DFT results

compound & space group & functional & atomic volume [Å^3/atom] & experiment \\
\hline
cobalt nickel silicide (Co$_{3}$NiSi$_{2}$) & Pm & DFT-PBEsol & 10.3 & - \\
rutile germanium(IV) oxide & P4$_{2}$/mnm & DFT-PBE & 9.8 & volume = 9.22 Å³/atom (diffraction) \\
ordered Zr$_{0.5}$Ti$_{0.5}$O$_{2}$ & P2/c & DFT (LDA) & 12.4 & - \\
Ga3AlIn2N6 & P31m & SevenNet-0+D3(BJ) (machine-learned potential) & 12.6 & - \\
SnPtS2Se2 & P3m1 & PBE+D3(BJ) & 21.3 & - \\
CrVP2 & Imm2 & DFT-PBE & 12.8 & - \\
ordered Cs$_{0.5}$Rb$_{0.5}$AgF$_{3}$ & I422 & DFT-r2SCAN & 17.0 & - \\
ordered Al$_{0.5}$In$_{0.5}$ & P4/mmm & DFT-PBE & 22.3 & - \\